Simulation summary

When NaMgAs (P4/nmm) is calculated with HSE06, the volume is 23 Å³/atom. When it is measured, the volume is 23.26 Å³/atom (diffraction).
When CaBeF4 (I41/amd) is calculated with r²SCAN+rVV10, the volume is 12 Å³/atom.